Computed values

Measurements on CuGaSe2 (chalcopyrite, I-42d) at ambient pressure find a highest zone-centre phonon of 273 cm⁻¹ (single crystal, E mode, Raman).
Q: What does GGA-PBEsol give for chalcopyrite CuGaSe2 (I-42d) (at 4 GPa) (remark: without LO-TO splitting)?
A: The highest phonon wavenumber at q = 0 (without LO–TO splitting) is 264 cm⁻¹.

Q: What does PET-OMat-S (machine-learned potential) give for Hf<sub>2</sub>CN<sub>4</sub> (#164) (remark: without LO-TO splitting)?
A: The highest phonon wavenumber at q = 0 (without LO–TO splitting) is 2083 cm⁻¹.

Task: estimate the PET-OMat-S (machine-learned potential) result for ZrCrAu<sub>8</sub> (#83) (in the unit cell of ZrTiAu<sub>8</sub>) (remark: without LO-TO splitting).
Answer: highest phonon wavenumber at q = 0 (without LO–TO splitting) 173 cm⁻¹

Task: estimate the GGA-PBEsol result for CrHfWN<sub>3</sub> (#156) (in the unit cell of CrTiWN<sub>3</sub>) (remark: without LO-TO splitting).
Answer: highest phonon wavenumber at q = 0 (without LO–TO splitting) 716 cm⁻¹

Task: estimate the HSE result for κ-Co3AlC (Pm-3m) (remark: doubtful: the cells may be in different spin or electronic states, so their differences needn't come from the stated change; without LO-TO splitting).
Answer: highest phonon wavenumber at q = 0 (without LO–TO splitting) 641 cm⁻¹

Q: What does GGA-PBEsol give for TiRh<sub>2</sub>Ge<sub>2</sub> (#139) (remark: without LO-TO splitting)?
A: The highest phonon wavenumber at q = 0 (without LO–TO splitting) is 346 cm⁻¹.

Q: What does r2SCAN+D3(BJ) give for Zr<sub>3</sub>SSe<sub>5</sub> (#156) (under 2 GPa) (remark: without LO-TO splitting)?
A: The highest phonon wavenumber at q = 0 (without LO–TO splitting) is 324 cm⁻¹.

Q: What does PET-OMat-S (machine-learned potential) give for BaSrAg<sub>4</sub> (#71) (remark: without LO-TO splitting)?
A: The highest phonon wavenumber at q = 0 (without LO–TO splitting) is 131 cm⁻¹.

Q: What does DFT-LDA give for Rb<sub>2</sub>AlH<sub>5</sub> (#123) (remark: without LO-TO splitting)?
A: The highest phonon wavenumber at q = 0 (without LO–TO splitting) is 1480 cm⁻¹.

Q: What does r²SCAN give for B<sub>3</sub>P<sub>2</sub>Sb (#156) ((0001) in-plane biaxial strain of -1%) (remark: without LO-TO splitting)?
A: The highest phonon wavenumber at q = 0 (without LO–TO splitting) is 810 cm⁻¹.

Task: estimate the GGA-PBEsol result for CaSr<sub>5</sub>As<sub>4</sub> (#164) (remark: without LO-TO splitting).
Answer: highest phonon wavenumber at q = 0 (without LO–TO splitting) 165 cm⁻¹

Q: What does HSE give for SbTeO (#139) (remark: without LO-TO splitting)?
A: The highest phonon wavenumber at q = 0 (without LO–TO splitting) is 353 cm⁻¹.

Experimentally, BaSi2 (orthorhombic, Pnma) has a highest zone-centre phonon of 486 cm⁻¹ (film, Raman microscopy).
Q: What does GGA-PBEsol give for EuGe2-type barium silicide (remark: without LO-TO splitting)?
A: The highest phonon wavenumber at q = 0 (without LO–TO splitting) is 415 cm⁻¹.

Task: estimate the GFN1-xTB (tight binding) result for Sn<sub>2</sub>Ge<sub>5</sub>Si (#156) (uniaxial [0001] strain of -3%) (remark: without LO-TO splitting).
Answer: highest phonon wavenumber at q = 0 (without LO–TO splitting) 392 cm⁻¹

Q: What does PET-OMat-S (machine-learned potential) give for CaRh<sub>2</sub>GaSi (#107) (remark: without LO-TO splitting)?
A: The highest phonon wavenumber at q = 0 (without LO–TO splitting) is 359 cm⁻¹.

Task: estimate the r²SCAN result for CaMnSi<sub>2</sub>O<sub>6</sub> (#148) (remark: without LO-TO splitting).
Answer: highest phonon wavenumber at q = 0 (without LO–TO splitting) 1084 cm⁻¹